CdF2 (Fm-3m): calculated and measured properties

Lattice thermal conductivity at 300 K. Calculations give 4.68 W/(m K) with Boltzmann equation in PET-MAD, on a structure that the potential relaxed and DFT didn't, by the Boltzmann equation in a learned potential. Measurements give 4.4 W/(m K) (thermal conductivity, 300 K, steady-state longitudinal heat flow) and 4.3 W/(m K) (thermal conductivity, 300 K).